Computed values

1. A15 AlMo3: BEEF-vdW lattice parameter along the a axis 4.974 Å [experimental value: a = 4.95 Å (A15)]
2. Mo2C (space group Pbcn): r²SCANh lattice parameter along the a axis 4.711 Å, unit-cell edge length b 6.022 Å, cell length c 5.195 Å [experimental value: a = 4.733, b = 6.029, c = 5.205 Å (orthorhombic beta phase, 300 K, Pbcn setting, powder XRD, on the paper's own axes)]
3. LaCu2 (space group P6/mmm): DFT (PBEsol) formation energy from the elements -0.16 eV atom⁻¹
4. rock-salt rubidium hydride: PET-MAD (a learned potential that was trained on r²SCAN), at its own relaxed structure and not DFT's formation energy from the elements -0.27 eV atom⁻¹ [experimental value: formation enthalpy = -12 kcal/mol (rock-salt, 298 K)]
5. chromium germanium carbide MAX phase (space group P63/mmc): r²SCANh incompressibility 156 GPa [experimental value: bulk modulus = 165 GPa (sound velocities)]
6. orthorhombic lanthanum iron oxide (space group Pnma): BLYP formation energy from the elements -2.51 eV atom⁻¹ [experimental value: formation enthalpy = -1374 kJ/mol (298 K)]
7. C15 Co2Hf (space group Fd-3m): DFT (PBEsol) formation energy from the elements -0.40 eV atom⁻¹ [experimental value: formation enthalpy = -118 kJ/mol, or -0.408 eV per atom (by direct synthesis calorimetry)]
8. rock-salt strontium monoselenide (space group Fm-3m), geometry from r2SCAN plus rVV10 nonlocal correlation: QSGW with the vertex calculated electronic band gap 4.13 eV [experimental value: band gap = 3.81 eV (NaCl type, single crystal, 2 K, indirect, X conduction band to Γ valence band)]